Compound; Symmetry; Case; observed; Functional; Result
cubic ZnPd2Cu; Fm-3m; -; -; DFT (LDA); volume per atom 13 Å3/atom
Rh2O3(II)-type In2O3; -; -1.5% strain applied along the [010] axis; unstrained In2O3 (R-3c): volume 12.61 Å³/atom (diffraction); DFT-PBEsol; volume per atom 12 Å3/atom
trigonal GaAlBAs3; P3m1; ε_biax = +3% in the (0001) plane; -; DFT-PBEsol; "elastic strain energy 17.74 meV/atom; average of the two in-plane principal stresses (tension taken as positive) 4.615 GPa"
rhombohedral ScIn2AlN4; R3m; -; -; DFT-PBEsol; effective mass of electrons 0.38 mₑ
orthorhombic Yb2AgRu3Si4; C222; -; -; DFT-PBEsol; "mean density of states in a window of roughly ±0.4 eV centred on EF 2.557 states/eV per atom; modulus of rigidity (Hill average) 70.21 GPa; Young's modulus (Voigt–Reuss–Hill average) 180.2 GPa; Γ-point frequency of the computational cell's topmost phonon branch 436.7 cm-1; ΔE_mix vs. I4/mmm YbRu2Si2 and I4/mmm YbAg2Si2 12.68 meV/atom; Voigt-Reuss-Hill Poisson ratio ν_VRH 0.283"
CdInGaSe2Te2; C2; at 4 GPa; -; r2SCAN+D4; static εr 11
tetragonal BeO; I4/m; -; BeO (wurtzite, P63mc): band gap 10.5 eV (approximate value); TASK; calculated minimum direct band gap 9.138 eV
tetragonal MgZr2Au3; P4/mmm; constrained to the MgTi2Au3 lattice; -; DFT-PBEsol; lowest optical-branch frequency at the BZ center (negative for an imaginary mode) 75.10 cm-1
tetragonal Cs2LiAuF6; I4/mmm; -; -; DFT-PBEsol; volume per atom 17 Å3/atom
trigonal W3CrSi2C6; P3m1; -; -; DFT-PBEsol; calculated energy gap 0.0 eV
cubic ordered Ba0.5Sr0.5Si2; F-43m; -; -; r2SCAN+D3(BJ); ΔEf -0.2 eV per atom
Cd2Hg3STe4; Cm; -2.4% uniaxial strain along [010]; -; N12; lowest optical-branch frequency at the BZ center (negative for an imaginary mode) 19.85 cm-1
orthorhombic Mg2CdTi3Ru3Ir3; Imm2; -; -; DFT-HSE06; "mean density of states in a window of roughly ±0.4 eV centred on EF 0.490 states/eV per atom; ΔE_mix vs. F-43m MgTiRuIr and F-43m CdTiRuIr -2.310 meV/atom"
triclinic MgZrPbO5; P-1; -; -; DFT-r2SCAN; volume per atom 13 Å3/atom
orthorhombic Ta3W6NbNi2; Immm; constrained to the Ta3W6NbMo2 lattice; -; DFT-r2SCAN; mean density of states in a window of roughly ±0.4 eV centred on EF 0.834 states/eV per atom
orthorhombic Ge2Sn4SiC; Amm2; -1.6% strain applied along the [100] axis; -; PET-MAD-S 1.6 (machine-learned potential); lowest optical-branch frequency at the BZ center (negative for an imaginary mode) 45.23 cm-1